First-principles data

[GW (G0W0 from PBE)] CsCl-type RbBr: calculated Eg = 6.32 eV [experiment: RbBr (Fm-3m): band gap 7.2 eV]